DFT results

compound & space group & system & theory & remark & result & measured \\
\hline
In2CdRh3 & No. 164 & - & DFT-r2SCAN & - & volume 16.3 Å³/atom & - \\
M'-yttrium tantalate & - & - & DFT-r2SCAN & - & formation energy -3.56 eV/atom & formation enthalpy -2067 kJ/mol (M' monoclinic, powder, 298 K, oxide melt solution calorimetry with literature oxide enthalpies) \\
Ir3Zr5B & No. 193 & - & a learned potential, Reuss's bound at 300 K, on a structure that the potential relaxed and DFT didn't & - & Reuss bulk modulus at 300 K by a learned potential 172.1 GPa & - \\
Ta2SnZnO8 & No. 3 & - & DFT-r2SCAN & - & density-of-states mass of the electrons 1.64 mₑ; electron mass in the lightest direction 1.11 mₑ; electron mass in the heaviest direction 2.85 mₑ; electrons' distance to the next band at their edge 0.90 eV; density-of-states mass of the holes 5.47 mₑ; hole mass in the lightest direction 3.14 mₑ & - \\
IrPS & No. 198 & - & DFT-HSE06 & - & calculated least direct gap 3.21 eV; calculated band gap with spin-orbit coupling 2.62 eV; density 9.46 g/cm³; energy above competing phases 13 meV/atom & IrPS (pyrite type): density 9.4 g/cm³ (298 K, X-ray density) \\
BeSi2CN2 & No. 8 & - & evGW0 from PBE & - & least direct gap by evGW0 3.72 eV & - \\
CrN & P63/mmc & - & DFT-r2SCAN & - & formation energy -0.84 eV/atom & CrN (Fm-3m): formation enthalpy -117.2 kJ/mol (298 K) \\
SnCaP2Se6 & No. 2 & - & PBEsol, on the structure from r2SCAN & - & electronic permittivity in PBEsol 9.24 & - \\
InCsO2 & No. 194 & - & DFT-HSE06 & - & calculated least direct gap 3.58 eV & - \\
Sn2GeSe3 & P3m1 & - & r2SCAN with spin-orbit coupling & - & band gap by r2SCAN with spin-orbit coupling 0.18 eV; topological band gap by r2SCAN 0.00 eV & - \\
tetradymite-type Sb2Te2Se & - & - & r2SCAN+D4 & - & volume 31.3 Å³/atom & volume 30.32 Å³/atom (302 K, diffraction) \\
tetragonal TlInSe2 & I4/mcm & - & DFT-r2SCAN & - & volume 28.9 Å³/atom & volume 27.90 Å³/atom (diffraction) \\
Ba2TeI2 & No. 166 & - & r2SCAN, of the electrons alone & - & birefringence 0.102; refractive index 1.981 & - \\
NP-SnPtLa & - & - & DFT-r2SCAN & - & density 10.35 g/cm³; energy above competing phases 16 meV/atom; cohesive energy 5.42 eV/atom; states at Fermi level 0.67 per eV per atom & - \\
ZnMg2BN3 & No. 187 & - & r2SCAN+rVV10 with independent particles and HSE06's gap, at 589 nm & - & birefringence at 589 nm, if that lies below the direct gap 0.144; refractive index at 589 nm, if that lies below the direct gap 2.22 & - \\
Al3B4N & R3m & - & DFT-r2SCAN & - & volume 9.1 Å³/atom & - \\
GaSr2O3Cl & No. 129 & - & DFT-HSE06 & - & calculated least direct gap 4.75 eV & - \\
cesium hexafluorohafnate & No. 38 & - & DFT-r2SCAN & - & electronic permittivity 2.29; lowest optical vibration at Γ -79 cm⁻¹; highest vibration at Γ, with the longitudinal shift 564 cm⁻¹ & - \\
BaCs3F5 & No. 187 & - & DFT-r2SCAN & without LO-TO splitting & highest zone-center phonon frequency 336 cm-1 & - \\
SnNaP & No. 160 & - & r2SCAN+rVV10 & without LO-TO splitting & highest zone-center phonon frequency 314 cm-1 & - \\
InPd & No. 221 & wavelength: 800, thickness: 10 & DFT-PBEsol & - & chroma C* 3; share of sunlight that a flat surface absorbs 32 %; share of daylight that a film 10 nm thick passes 41 %; width of the hyperbolic range of photon energy 0.00 eV & - \\
TlCd3K2 & No. 166 & species: O2 & DFT-r2SCAN & - & energy given off on taking up O2 6.80 eV per molecule; mass that the first step takes up as O2 0.8 % & - \\
MgPbAg2Se4 & No. 82 & - & r2SCAN+rVV10 & - & volume 27.7 Å³/atom & - \\
CaI2·H2O & No. 44 & - & DFT-r2SCAN & - & net magnetic moment 0.00 μB/atom & - \\